First-principles data

* FeTl3Cl6 (Cmc21, no. 36): r²SCAN+U+rVV10 average volume per atom 32.2 Å³/atom
* Al2S3 (C2/m, no. 12): r²SCAN average volume per atom 18.9 Å³/atom
* CaTi2S4 (P-1): r²SCAN average volume per atom 20.3 Å³/atom
* Ga5Ru3Y2 (Ibam, no. 72): r²SCAN average volume per atom 17.7 Å³/atom
* C2H6KO10P2V2 (P-1): r²SCAN+U+rVV10 average volume per atom 11.2 Å³/atom; vs experiment: volume = 11.66 Å³/atom (293 K, diffraction)
* NbPdGa (I4mm): r²SCAN average volume per atom 15.5 Å³/atom
* CeAlSi2 (P-3m1): r²SCAN average volume per atom 20.8 Å³/atom
* Ga2PdCo (P4/mmm, no. 123): r²SCAN average volume per atom 13.1 Å³/atom
* Y4C2BiSb (P-6m2, no. 187): r²SCAN average volume per atom 22.5 Å³/atom
* Fe5La12C15 (P-62m, no. 189): r²SCAN average volume per atom 17.6 Å³/atom
* CeHO (R-3m, no. 166): r²SCAN average volume per atom 14.9 Å³/atom
* InZnTi2 (I4/mmm, no. 139): r²SCAN average volume per atom 17.3 Å³/atom
* MnFeAlS4 (P4122): r²SCAN average volume per atom 18.5 Å³/atom
* Pa3AcO8 (R-3m, no. 166): r²SCAN average volume per atom 14.3 Å³/atom
* Au12Pd3V (P4/mmm, no. 123): r²SCAN average volume per atom 16.9 Å³/atom
* TiCe3K4S8 (R-3m, no. 166): r²SCAN+rVV10 average volume per atom 26.3 Å³/atom
* Ga3Pr5 (P4/ncc, no. 130): r²SCAN average volume per atom 29.0 Å³/atom; vs experiment: volume = 28.56 Å³/atom (diffraction)
* YFe3Ge2 (C2/m): r²SCAN average volume per atom 15.9 Å³/atom
* GaRh3Mg2 (P-3m1, no. 164): r²SCAN average volume per atom 14.1 Å³/atom
* Al2Rb2P2S9 (Pmn21, no. 31): r²SCAN+rVV10 average volume per atom 26.8 Å³/atom
* Ru3FeTi4 (Pmmm, no. 47): r²SCAN average volume per atom 14.1 Å³/atom
* Ti3MgS6 (P-3m1, no. 164): r²SCAN+rVV10 average volume per atom 18.4 Å³/atom
* Y4Sb2AsTe (P2/m, no. 10): r²SCAN+rVV10 average volume per atom 28.1 Å³/atom
* VAgS2 (P-6m2, no. 187): r²SCAN average volume per atom 17.5 Å³/atom